First-principles data

InGa₂BP₄ (space group Pm, no. 6), lattice fixed to that of InGa₂BAs₄ by HISS -> computed smallest direct gap 1.327 eV
cubic inverse perovskite Ca₃GeO, +1.5% uniaxial deformation along [001], cell otherwise fixed by SCAN0 -> computed smallest direct gap 1.304 eV, energy relative to the unstrained cell 1.815 meV/atom, uniaxial stress, positive in tension 1.851 GPa [measured: unstrained Ca3GeO (Imma): band gap 0.8 eV (powder, diffuse reflectance)]